DFT results

Calculations on Cu2Ir2Ru3 [#166] with DFT-r2SCAN yield a DOS within ~0.2 eV of EF of 0.828 states/eV per atom.

With HISS, we obtain for Y3FeMg5 [P-62m] (on the lattice of Y3FeIn5) a calculated energy band gap of 0.0 eV.

Calculations on In2Al4As5Sb [P3m1] with MACE-MPA-0+D3(BJ) (machine-learned potential) yield a single-crystal elastic constant C44 of 23.15 GPa, a Poisson's ratio (Voigt–Reuss–Hill average) of 0.321, a theoretical Vickers hardness (Hv, empirical model) of 4.182 GPa, a polycrystalline longitudinal elastic wave velocity vl of 4.822 km/s, an isotropic aggregate VS of 2.476 km/s and a θD^el of 280.3 K.

With DFT-r2SCAN, we obtain for TaP [I41md] (-0.8% uniaxial strain along [110]) a lattice constant a of 3.308 Å, a unit cell dimension c of 11.46 Å, a mass density of 11.22 g/cm^3, a ⟨dNN⟩ of 2.519 Å, a d_min(P–first shell) of 2.519 Å and a maximum distance from P to its first-shell neighbors of 2.536 Å. Experiment gives unstrained TaP (I41md) a density of 11.1 g/cm³ (given as specific gravity). Experiment gives unstrained TaP (NbAs type, I41md) a = 3.319, c = 11.341 Å.

Calculations on NiPt2Ti3Si3 [#156] (-1% strain applied along the [11-20] axis) with DFT-PBEsol yield a calculated energy band gap of 0.9 eV.

With DFT-PBEsol, we obtain for RuLuBa2O6 [#123] an E_f of -2.4 eV/atom.

Calculations on PbAuLa [#186] (+1.5% shear, axes [1-100] and [0001]) with DFT-r2SCAN yield a strain energy per atom of 0.797 meV atom⁻¹ and a shear stress τ of 0.622 GPa.

Calculations on WSc6O12 [#148] with DFT-PBEsol (remark: doubtful) yield an electron effective mass m* of 4.04 mₑ.

With rSCAN, we obtain for RbIn3I4 [Cmmm] a calculated lowest direct bandgap of 1.884 eV.

With DFT-r2SCAN, we obtain for BeCdMg4S6 [#10] a calculated lowest direct bandgap of 2.622 eV.

Calculations on HfBa2STe2Se [#71] (under biaxial strain of -0.8% in the (010) plane) with CHGNet 0.3.0 (machine-learned potential) yield a volume per atom of 33 Å³/atom.

With DFT (LDA), we obtain for Al3Cu [#194] a DOS within ~0.2 eV of EF of 0.394 states/eV per atom.

Calculations on Sn2Pd5Ag5 [#47] with MS-B86bl yield a DOS within ~0.4 eV of EF of 0.370 states/eV per atom.

Calculations on ordered MoSe0.25Te1.75 [#156] ((0001)-plane biaxial strain: -3.6%, cell clamped out of plane) with rev-vdW-DF2 yield a calculated energy band gap of 0.3 eV.

Calculations on SrO [#194] (under biaxial strain of +2% in the (11-20) plane) with WC yield a calculated lowest direct bandgap of 2.854 eV. In experiments on unstrained SrO (NaCl type, Fm-3m), the smallest direct gap is 5.79 eV (single crystal, 2 K, direct gap at X point).

Calculations on TaSe2 [#42] (under biaxial strain of -1% in the (010) plane) with optB88-vdW yield a volume per atom of 23 Å³/atom. When unstrained TaSe2 (P63/mmc) is measured, the volume is 21.75 Å³/atom (diffraction).

With PET-OMat-S+D3(BJ) (machine-learned potential), we obtain for C2H6N10S2 [#2] (pressurized to 4.5 GPa) a volume per atom of 9 Å³/atom.

Calculations on Zn2Cd5Te7 [#160] with Stillinger-Weber (force field) yield a modulus of rigidity (Hill average) of 20.05 GPa, a Young's modulus E in the Hill approximation of 52.54 GPa, a single-crystal elastic constant C11 of 78.71 GPa, a single-crystal elastic constant C12 of 33.89 GPa, a single-crystal elastic constant C13 of 29.27 GPa and a single-crystal elastic constant C33 of 73.57 GPa.

Calculations on CrLiS2 [#12] (pressurized to 6 GPa) with DFT-PBEsol yield a volume per atom of 14 Å³/atom. Experimentally, CrLiS2 (P-3m1) at ambient pressure has a volume of 15.57 Å³/atom (diffraction).

With PET-OMat-S (machine-learned potential), we obtain for In3Ga3Al4P6As4 [Cm] (remark: without LO-TO splitting) a highest optical phonon frequency at Γ of 430 cm-1.

With DFT-r2SCAN, we obtain for Ni2CoSi2 [#139] an E_f of -0.1 eV/atom.

With DFT-r2SCAN, we obtain for In7N3Sb2As2 [#1] an E_f of -0.1 eV/atom.

Calculations on CaNiSi2 [P63/mmc] with DFT-r2SCAN yield an E_f of -0.6 eV/atom.

Calculations on RhCaSe3 [#63] (under biaxial strain of +2% in the (001) plane) with MACE-MPA-0 (machine-learned potential) yield a volume per atom of 22 Å³/atom.